Ba-Sc-La compound BaSc2La (P4/mmm) by PBEsol => cell volume per atom 31.9 Å³/atom
Ni6In2N (nickel indium nitride) (Fm-3m) by r2SCAN => cell volume per atom 11.9 Å³/atom
NiCuSn2 (P-3m1) by HSE06 => cell volume per atom 17.8 Å³/atom
Nb2Ru (I4/mmm) by rMS-RPBEl => cell volume per atom 16.5 Å³/atom
Mg-Mn-Co compound MgMnCo2 (P4/mmm), -1.5% (001) biaxial strain by TM => cell volume per atom 12.0 Å³/atom
Mg3NBi (Pm-3m), at 15 GPa by PET-OMat-S+D3(BJ) (machine-learned potential) => cell volume per atom 14.6 Å³/atom
Sc2FeRuIn2 (Amm2), +3.6% uniaxial strain along [100] by optB86b-vdW => cell volume per atom 17.8 Å³/atom
LiKMoSe4 (lithium potassium molybdenum selenide) (I-4) by r²SCAN+rVV10 => cell volume per atom 36.2 Å³/atom
TaPd2Pt (P4/mmm) by MS-B86bl => cell volume per atom 15.2 Å³/atom
VGeBi (I4mm) by SCAN => cell volume per atom 18.9 Å³/atom
HgAgCuSiTe4 (I-4) by r2SCAN => cell volume per atom 29.7 Å³/atom
AlB2N3 (P3m1), -1% (11-20) biaxial strain by PET-OMAD-S (machine-learned potential) => cell volume per atom 7.3 Å³/atom
Ga2InAlS4Se2 (P1) by r2SCAN => cell volume per atom 24.1 Å³/atom
Zr3N2 (R-3m), at 1.5 GPa by AM05 => cell volume per atom 14.1 Å³/atom
V-Mo-Al compound V4MoAl (P4/mmm), at 4 GPa by MACE-MPA-0 (machine-learned potential) => cell volume per atom 13.7 Å³/atom
ordered W0.5Mo0.5Pt (Cmmm) by LDA => cell volume per atom 14.8 Å³/atom
Al2B3N5 (R3m) by LAK => cell volume per atom 7.8 Å³/atom
Ni2GeO6 (C2/m) by LDA+U => cell volume per atom 9.6 Å³/atom
Sb2Te (P4/nmm) by rVV10 => cell volume per atom 32.8 Å³/atom
Al4GaPN4 (P1) by PBEsol => cell volume per atom 12.2 Å³/atom
V-In compound V5In (Cmmm) by PET-MAD-S 1.6 (machine-learned potential) => cell volume per atom 14.6 Å³/atom
cubic antiperovskite Mg3NP by PBEsol => cell volume per atom 14.3 Å³/atom
9R-ZnS by r2SCAN => cell volume per atom 19.6 Å³/atom; vs expt.: ZnS (4-layer polytype, P63mc): volume 19.81 Å³/atom (diffraction)
MgAg2PbS4 (magnesium silver lead sulfide) (P-42m) by PBEsol => cell volume per atom 24.0 Å³/atom